Calculated properties

## ordered Ge0.75Si0.25 (space group P-4m2, no. 115), at 2 GPa
PBEsol results
computed Eg: 0.30 eV

## Zr2ZnGa (space group P4/mmm)
optPBE-vdW results
computed Eg: 0.00 eV

## KSc2NbO6 (space group R3, no. 146)
DD-RSH-CAM results
computed Eg: 6.48 eV

## TiNBr (space group R-3m, no. 166), -3% uniaxial strain along [11-20], other dimensions held
rVV10 results
computed Eg: 0.47 eV

## Rb2ZnGeSe4 (space group I-42m), -1% biaxial strain in the (100) plane
HSE06 results
computed Eg: 2.70 eV

## AuCd5 (space group P-62m), on the lattice of AuAg5
HISS results
computed Eg: 0.00 eV

## InSbSe3 (space group Cmc21)
HISS results
computed Eg: 0.82 eV
expt.: InSbSe3 (α, orthorhombic): band gap = 1.1 eV

## NaBaYWO6 (space group F-43m, no. 216)
HSE06 results
computed Eg: 3.94 eV

## Li2AgPSe4 (space group I-42m, no. 121)
PBEsol results
computed Eg: 1.22 eV

## Bi2S2Se (space group R-3m), +1.6% uniaxial strain along [1-100], other dimensions held
CAM-B3LYP results
computed Eg: 4.07 eV

## MgAgSe2O6 (space group C2/m, no. 12), +2.4% uniaxial strain along [100], other dimensions held
HSE06 results
computed Eg: 0.00 eV

## Cs2RuZnC6N6 (space group Fm-3m, no. 225)
revPBE0 results
computed Eg: 6.70 eV

## KNa3Cu2As2 (space group Pm, no. 6)
HSE06 results
computed Eg: 1.20 eV

## HfNbNi (space group Ima2, no. 46), on the lattice of TaNbNi
HSE06 results
computed Eg: 0.00 eV

## MgGeN2 (space group P6_3/mmc, no. 194)
r2SCAN results
computed Eg: 0.72 eV
expt.: MgGeN2 (Pna21): band gap = 4.28 eV (film, optical transmittance)

## ScO2 (space group C2/m, no. 12), -1.5% uniaxial strain along [100]
mBJ results
computed Eg: 4.79 eV

## CdGePBi (space group I2_12_12_1, no. 24)
r2SCAN results
computed Eg: 0.00 eV

## CdZn3GeO6 (space group R3m, no. 160)
r2SCAN+D3(BJ) results
computed Eg: 0.29 eV

## Mg5Cu (space group P-62m)
HSE06 results
computed Eg: 0.00 eV

## CH4 (space group C2/c, no. 15)
HSE06+D3 results
computed Eg: 9.34 eV

## Ba3CdTa2O9 (space group P-3m1, no. 164)
r2SCANh results
computed Eg: 4.97 eV

## MgNaAgSnS4 (space group I-4, no. 82), +2.4% uniaxial strain along [001]
HSE06 results
computed Eg: 2.61 eV

## MgHg2ZnTe4 (space group I-42m)
r2SCAN results
computed Eg: 0.77 eV

## MgSiO3 (space group Ibam, no. 72)
RS-DDH results
computed Eg: 8.51 eV
expt.: MgSiO3 (enstatite, Pbca): band gap = 8.8 eV (300 K, normal-incidence specular reflectance)